Li2CdSiO4 (Pnma): calculated and measured properties

Volume: calculated: r²SCAN 11.02 Å³/atom | experiment: 11.11 Å³/atom (diffraction)